Simulation summary

When InIrZrMg (F-43m) (-3% [110] uniaxial strain) is calculated with r2SCAN, the strain energy Es is 7.083 meV/atom and the σ (uniaxial, tension positive) is -4.107 GPa.

We ran r2SCAN on Hf2NSe (P6_3/mmc) and found that its phonon resistivity ρph perpendicular to c at T = 300 K is 33.61 micro-ohm cm, its phonon-limited resistivity along the c axis at 300 K is 57.78 micro-ohm cm, its λep is 0.856 and its electron mean free path λ (300 K) is 3.377 nm.

We ran HISS on ordered Cd0.5Hg0.25Mg0.25Te (Pmm2) and found that its computed electronic band gap is 1.77 eV.

When half-Heusler CoTiSb (+1.5% biaxial (001) strain at constant perpendicular cell length) is calculated with AM05, the harmonic mean of the directional hole effective masses is 0.766 mₑ. Measurements on unstrained CoTiSb (half-Heusler C1b, F-43m) find a hole mass of 1.9 m_e (single crystal, heavy holes, ARPES).

We ran rVV10 on VNbMgO2F8 (Cm) and found that its mean atomic volume is 15.1 Å³ per atom.

When ordered Cd0.5Zn0.5SiSbP (C2) is calculated with r2SCAN, the formation energy per atom is -0.10 eV/atom.

When In4PbP4Se (R3m) (lattice fixed to that of CdIn4P4Se) is calculated with RS-DDH+SOC, the computed Eg (direct) is 1.174 eV.

We ran r2SCAN+rVV10 on AlBN2 (Cm) (1.5 GPa) and found that its computed Eg (direct) is 4.096 eV.

When ordered Cd0.8Mg0.2S0.6Te0.4 (R3m) is calculated with r2SCAN, the formation energy per atom is -0.83 eV/atom.

When ordered Hf0.5Ti0.5O2 (P2_1/m) is calculated with PBEsol (remark: without LO-TO splitting), the ω_max(Γ) is 982 cm⁻¹.

We ran r2SCAN on MgTiIrGa (F-43m) (+1% uniaxial strain along [111]) and found that its mean atomic volume is 15.0 Å³ per atom.

When PbB2ZrS6 (R-3) is calculated with SevenNet-l3i5 (machine-learned potential), the bulk modulus is 43 GPa.